Simulation summary

compound	symmetry	system	functional	remark	result	observed
Pd3Fe	Fm-3m	-	MACE-MPA-0 (machine-learned potential)	-	heat of formation -0.01 eV atom⁻¹	Pd3Fe (Pm-3m): formation enthalpy = -63.99 kJ/mol (high-temperature direct synthesis calorimetry)
BaSrSb₄O₁₂	P2/m	-	PBE	doubtful	hole effective mass mh* harmonically averaged over directions 5.023 m_0	-
indium disilicate	Fd3̄m	in the unit cell of In₂Ge₂O₇	r2SCAN	-	conduction-band effective mass 0.25 m_0	-
tetrairon nitride	Pm3̄m	-	PBEsol	-	unit cell dimension a 3.700 angstrom; crystal density 7.784 g cm⁻³; average nearest-neighbour interatomic distance 2.003 angstrom	a = 3.795 Å, density = 7212 kg/m³ (E2_1 cubic)
Pb₂ZrSnO₆	Fm3̄m	-	PBEsol	-	cell volume per atom 13.9 Å^3/atom	-
MoW₃S₂Se₆	-	free-standing 2D crystal, under an in-plane biaxial strain of -1.5%	PW91	doubtful	electron affinity 3.54 eV	-
indium phosphide	-	(001) in-plane biaxial strain of -2%	PET-OMat-S+D3(BJ) (machine-learned potential)	-	energy relative to the unstrained structure 5.559 meV per atom; mean in-plane stress (negative in compression) -1.774 GPa	-
titanium nitride	-	-	PBEsol	-	cell volume per atom 9.3 Å^3/atom	volume = 9.49 Å³/atom (diffraction)
SmCrGe₃	P6₃/mmc	-	WC	-	net spin moment 1.41 μB/atom	-
GeHf₂C₂Sn	Imm2	-	PBEsol	-	average DOS within approximately ±0.2 eV of the Fermi level 0.261 states/eV per atom	-
PtZnSi	F4̄3m	-	AM05	-	average DOS within approximately ±0.2 eV of the Fermi level 0.389 states/eV per atom; avg. Fermi velocity vF 10.11 10⁵ m/s	-
PZT 50/50	I4/m	-	PBE+U	-	calculated min. direct gap 2.415 eV	-
MnFeNi	Imm2	-2.4% biaxial strain in the (001) plane	PBEsol	doubtful	unit cell dimension a 2.353 angstrom; length of lattice vector b 3.378 angstrom; c 7.405 angstrom; crystal density 9.560 g cm⁻³; average nearest-neighbour interatomic distance 2.353 angstrom; min. Mn–1NN distance 2.353 angstrom	-
Sc₂GaN₃	I4/mmm	-	PET-OMat-S (machine-learned potential)	-	minimum optical phonon frequency ω_min at the Γ point (imaginary modes negative) -51.03 1/cm	-
ZnTi	Pm3̄m	in the unit cell of ZnLi	r2SCAN	-	G_Hill 66.55 GPa; E_VRH 175.9 GPa; C11 196.2 GPa; C12 148.6 GPa; C44 128.4 GPa; isotropic Poisson ratio (VRH) 0.322	-
VWGe₂Si₂	P4/mmm	(001) plane strained biaxially by +2%, remaining dimensions unchanged	SevenNet-0 (machine-learned potential)	-	energy relative to the unstrained structure 11.50 meV per atom; mean in-plane stress (negative in compression) 6.165 GPa	-
cubic barium stannate	Pm3̄m	under uniaxial strain of -1% in the [111] direction	vdW-DF2	-	calculated band-gap energy 0.00 eV	unstrained BaSnO3 (cubic perovskite, Pm-3m): band gap = 2.95 eV (single crystal, optical transmission)
Mn2CoO3	P-3m1	-	PBEsol	-	cell volume per atom 9.7 Å^3/atom	-
WMoSSe₃	P3m1	-	r2SCAN	doubtful: it includes the strain energy of another functional's geometry	heat of formation -0.73 eV atom⁻¹	-
In2GaAlS5O	Cm	-	PBEsol	-	calculated band-gap energy 0.68 eV	-
B₂NP	P3̄m1	-	PBEsol	-	cell volume per atom 7.6 Å^3/atom	-
B11 ZrAg	P4/nmm	-	rVV10	-	heat of formation -0.13 eV atom⁻¹	-
LaNiInGa	Cmmm	-	PBEsol	-	heat of formation -0.53 eV atom⁻¹	-
HfTa2TiSi4	R3m	-	MACE-MPA-0 (machine-learned potential)	-	minimum optical phonon frequency ω_min at the Γ point (imaginary modes negative) 80.27 1/cm	-